Computed values

Pb₃SnO₄ (space group Pmm2), sheet, 2L; rev-vdW-DF2; theoretical lowest direct bandgap 1.579 eV
wurtzite gallium nitride (space group P6₃mc), (101̄0) slab, 5.6 Å thick layer; HSE06@PBE; theoretical lowest direct bandgap 3.061 eV; vs observed: bulk GaN (wurtzite, P63mc): band gap = 3.5 eV